First-principles data

[r2SCAN+U] CaFeGeSb2(PO4)6 (R3): crystallographic density D_x = 3.71 g cm⁻³
[r²SCAN] scandium aluminum selenide ScAlSe3 (C2/m): volume per atom = 24.4 Å^3/atom
[r²SCAN] intermetallic Ta2MnAl3 (P63/mmc): largest site-resolved magnetic moment = 2.97 μB, μ_0M_s = 0.00 T, absolute DOS spin polarization at E_F = 0.00 %, magnetic energy difference ΔE = E_other − E_FM (lowest-energy other order) = -160 meV per magnetic atom
[r²SCAN] intermetallic ThCo5 (P6/mmm), (30-31) facet: surface formation energy = 1.84 J/m^2
[r²SCAN] Lu5Si5O17 (P1): volume per atom = 12.8 Å^3/atom
[r2SCAN+rVV10] Li3Sb(OH)6Cl2 (R-3m): crystallographic density D_x = 2.79 g cm⁻³, energy above the convex hull of competing phases = 29 meV/atom, energy of cohesion = 3.82 eV/atom
[r²SCAN] Ti12Pt2Au4C9 (R-3m), (0001) surface: DFT-r2SCAN adsorption energy of atomic fluorine = 0.80 eV
[HSE] beta-HgCrO4: calculated band gap = 2.73 eV
[r²SCAN] intermetallic Sc2CoAl3 (P63/mmc), (11-20) facet: surface formation energy = 1.68 J/m^2
[r²SCAN] copper selenide Cu2Se (C2/c): volume per atom = 18.2 Å^3/atom [experiment: Cu2Se (F-43m): volume = 16.60 Å³/atom (diffraction)]
[r²SCAN] scandium nickel silicide Sc2NiSi6 (Cmmm), (1 3 1) facet, spin polarization neglected: surface formation energy = 1.38 J/m^2
[r²SCAN] scandium hafnium titanium carbide Sc6Hf6Ti4C11 (R-3m): volume per atom = 14.3 Å^3/atom